When HfCo2Sn (AlCu2Mn type, Fm-3m) is measured, the density is 11.56 g/cm³ (X-ray density). According to PBEsol, HfCo$_2$Sn (space group No. 221) has a crystallographic density D$_x$ of 11.60 g/cm³ and an a of 6.194 angstrom. At the PBEsol level, NaHgS (space group C2/m) shows a crystallographic density D$_x$ of 5.594 g/cm³, a mean nearest-neighbour distance of 2.507 angstrom, an a of 6.938 angstrom, a lattice constant b of 5.164 angstrom, a lattice parameter c of 8.489 angstrom and a conventional-cell β of 93.40 °. According to r2SCAN, BeGa$_2$SiN$_4$ (space group No. 121) has a crystallographic density D$_x$ of 4.902 g/cm³, a mean nearest-neighbour distance of 1.810 angstrom, an a of 4.282 angstrom, a lattice parameter c of 8.594 angstrom and an average of the 4 shortest interatomic distances from the Ga site of 1.928 angstrom. At the r2SCAN level, cobalt metagermanate (space group No. 155) shows a crystallographic density D$_x$ of 6.123 g/cm³, a mean nearest-neighbour distance of 1.925 angstrom, an a of 5.041 angstrom, a lattice parameter c of 13.27 angstrom and an average of the 6 shortest interatomic distances from the Co site of 2.104 angstrom. At the r2SCAN level, KLi$_2$InF$_6$ (space group No. 148) shows a crystallographic density D$_x$ of 3.153 g/cm³, a mean nearest-neighbour distance of 2.043 angstrom, an a of 5.287 angstrom, a lattice parameter c of 18.39 angstrom and an average of the 6 shortest interatomic distances from the K site of 2.648 angstrom. According to r2SCAN, Pt$_6$GeSi$_2$ (space group No. 65) has a crystallographic density D$_x$ of 15.11 g/cm³, a mean nearest-neighbour distance of 2.476 angstrom, an a of 5.588 angstrom, a lattice constant b of 16.78 angstrom and a lattice parameter c of 6.092 angstrom. At the r2SCAN level, Al$_4$Co$_5$ (space group No. 139) shows a crystallographic density D$_x$ of 6.188 g/cm³, a mean nearest-neighbour distance of 2.430 angstrom, an a of 8.653 angstrom, a lattice parameter c of 2.885 angstrom and an average of the 8 shortest interatomic distances from the Al site of 2.534 angstrom. According to r2SCAN, Zr$_5$Zn$_4$Al (space group No. 123) has a crystallographic density D$_x$ of 6.675 g/cm³, a mean nearest-neighbour distance of 2.891 angstrom, an a of 3.177 angstrom, a lattice parameter c of 18.35 angstrom and an average distance from the Zr site to the atoms in its nearest-neighbour shell of 3.009 angstrom. At the PBEsol level, IrCo$_3$Ru (space group No. 160) shows a crystallographic density D$_x$ of 13.14 g/cm³, a mean nearest-neighbour distance of 2.490 angstrom, an a of 2.589 angstrom, a lattice parameter c of 30.69 angstrom and an average of the 12 shortest interatomic distances from the Ru site of 2.566 angstrom. According to PBEsol, Au7Si2 (space group P-3m1) has a crystallographic density D$_x$ of 15.81 g/cm³, a mean nearest-neighbour distance of 2.628 angstrom, an a of 4.539 angstrom, a lattice parameter c of 8.444 angstrom and an average distance from the Au site to the atoms in its nearest-neighbour shell of 3.009 angstrom. At the HSE06 level, Pb$_3$SnS$_4$ (space group No. 65) shows a crystallographic density D$_x$ of 6.916 g/cm³ and a mean nearest-neighbour distance of 2.950 angstrom. Measurements on Gd2CN2O2 (P-3m1) find a = 3.781 Å (powder X-ray diffraction). According to PBEsol, Gd$_2$CN$_2$O$_2$ (space group No. 164) has a crystallographic density D$_x$ of 6.438 g/cm³, a mean nearest-neighbour distance of 1.818 angstrom, an a of 3.754 angstrom, a lattice parameter c of 8.167 angstrom and an average of the 7 shortest interatomic distances from the Gd site of 2.398 angstrom.